Computed values

According to HSE06, AuI2Br (P21/c) has a calculated smallest valence-to-conduction band separation at the same k-point of 1.40 eV.
At the PBE level, cryolite-type Na$_3$CrF$_6$ shows a calculated smallest valence-to-conduction band separation at the same k-point of 2.47 eV.
At the HSE06 level, O3-type NaCrS2 (R-3m) shows a calculated smallest valence-to-conduction band separation at the same k-point of 2.83 eV.
At the PBE level, orthorhombic RbDyZnTe$_3$ (Cmcm, #63) (remark: 4f levels left out) shows a calculated smallest valence-to-conduction band separation at the same k-point of 1.36 eV.
At the HSE06 level, Tl4AgInTe4 (I222) shows a calculated smallest valence-to-conduction band separation at the same k-point of 1.51 eV.
At the r²SCAN+U level, BaNiO2 (Cmcm) shows a calculated smallest valence-to-conduction band separation at the same k-point of 1.71 eV.
According to HSE06, Lu4Cd3O9 (C2/m) has a calculated smallest valence-to-conduction band separation at the same k-point of 3.69 eV.
According to r²SCAN+rVV10, orthorhombic Ag$_2$Se (Cmcm, #63) has a calculated smallest valence-to-conduction band separation at the same k-point of 1.00 eV. Measurements on Ag2Se (orthorhombic, P212121) find a band gap of 0.15 eV.
According to r2SCAN, NaMnCl3 (R-3) has a calculated smallest valence-to-conduction band separation at the same k-point of 3.48 eV.
According to HSE06, Hg8Br3Cl (Cm) has a calculated smallest valence-to-conduction band separation at the same k-point of 1.74 eV.
At the HSE06 level, monoclinic BaCdSi$_2$O$_6$ (C2/c, #15) shows a calculated smallest valence-to-conduction band separation at the same k-point of 5.48 eV.
According to r²SCANh, tetragonal Li$_4$BrCl$_3$ (I-42m, #121) has a calculated smallest valence-to-conduction band separation at the same k-point of 6.93 eV and a D$_{calc}$ of 2.07 g/cc.
At the HSEsol level, vacancy-ordered double perovskite Rb₂PtCl₆ shows a calculated smallest valence-to-conduction band separation at the same k-point of 3.34 eV, a calculated E$_g$^SOC of 3.21 eV, a D$_{calc}$ of 3.94 g/cc and an energy above the lowest-energy combination of other phases of -174 meV atom⁻¹. In the lab, it shows a density of 3.94 g/cm³ (290.65 K).
At the r2SCAN level, tetragonal NbOF$_3$ (I4, #79) shows a calculated smallest valence-to-conduction band separation at the same k-point of 4.77 eV.
According to HSE06, orthorhombic CsBaBr$_3$ (Pnma, #62) has a calculated smallest valence-to-conduction band separation at the same k-point of 5.88 eV.
According to r2SCAN, rhombohedral MnGeTe$_2$ (R-3m, #166) has a calculated smallest valence-to-conduction band separation at the same k-point of 0.96 eV.
According to PBE, orthorhombic CsCu$_2$Br$_3$ (Cmcm, #63) has a calculated smallest valence-to-conduction band separation at the same k-point of 1.45 eV. Measurements on it find an optical gap of 3.89 eV (powder, photoluminescence excitation peak at room temperature).
According to HSE06, orthorhombic RbKAu$_2$Te$_2$ (Pmma, #51) has a calculated smallest valence-to-conduction band separation at the same k-point of 1.39 eV.
According to HSE06, tetragonal CsBrCl$_3$ (I4/mmm, #139) has a calculated smallest valence-to-conduction band separation at the same k-point of 2.35 eV.
At the HSE06 level, orthorhombic ScZrBr$_4$F$_2$ (Cmmm, #65) shows a calculated smallest valence-to-conduction band separation at the same k-point of 1.39 eV.
According to HSE06, rhombohedral Cs$_3$Ra$_2$SbBr$_4$ (R-3m, #166) has a calculated smallest valence-to-conduction band separation at the same k-point of 1.62 eV.
According to HSE06, cubic RbFePdF$_6$ (F-43m, #216) has a calculated smallest valence-to-conduction band separation at the same k-point of 4.15 eV and a D$_{calc}$ of 4.28 g/cc.
At the HSE06 level, CsZnCl3 (Pm-3m) shows a calculated smallest valence-to-conduction band separation at the same k-point of 3.19 eV.
At the HSE06 level, triclinic Y$_6$NiI$_{10}$ (P-1, #2) shows a calculated smallest valence-to-conduction band separation at the same k-point of 0.98 eV and a calculated E$_g$^SOC of 0.87 eV.
According to HSE06, monoclinic Mg$_4$N$_2$S (P2/m, #10) has a calculated smallest valence-to-conduction band separation at the same k-point of 0.26 eV.
At the PBE level, Gd4CO4 (R-3m) shows a calculated smallest valence-to-conduction band separation at the same k-point of 0.30 eV.
At the HSE06 level, monoclinic BaSe$_2$ (C2/c, #15) shows a calculated smallest valence-to-conduction band separation at the same k-point of 1.75 eV.
According to r2SCAN, orthorhombic KTlPbBr$_4$ (Imma, #74) has a calculated smallest valence-to-conduction band separation at the same k-point of 3.32 eV.
At the HSE06 level, hexagonal BaPb$_2$Cl$_6$ (P-62m, #189) shows a calculated smallest valence-to-conduction band separation at the same k-point of 4.35 eV.
According to HSE06, orthorhombic CsHgOBr (Cmcm, #63) has a calculated smallest valence-to-conduction band separation at the same k-point of 3.86 eV.
At the r²SCAN+D4 level, triclinic SeOBr$_2$ (P-1, #2) shows a calculated smallest valence-to-conduction band separation at the same k-point of 2.65 eV.
At the HSE06 level, BaF2 (P-6) shows a calculated smallest valence-to-conduction band separation at the same k-point of 8.03 eV, a D$_{calc}$ of 4.89 g/cc and an energy above the lowest-energy combination of other phases of 73 meV atom⁻¹. Experiment gives BaF2 (Fm-3m) a smallest direct gap of 11.0 eV (far-UV reflectance) and a density of 4.89 g/cm³ (printed as specific gravity).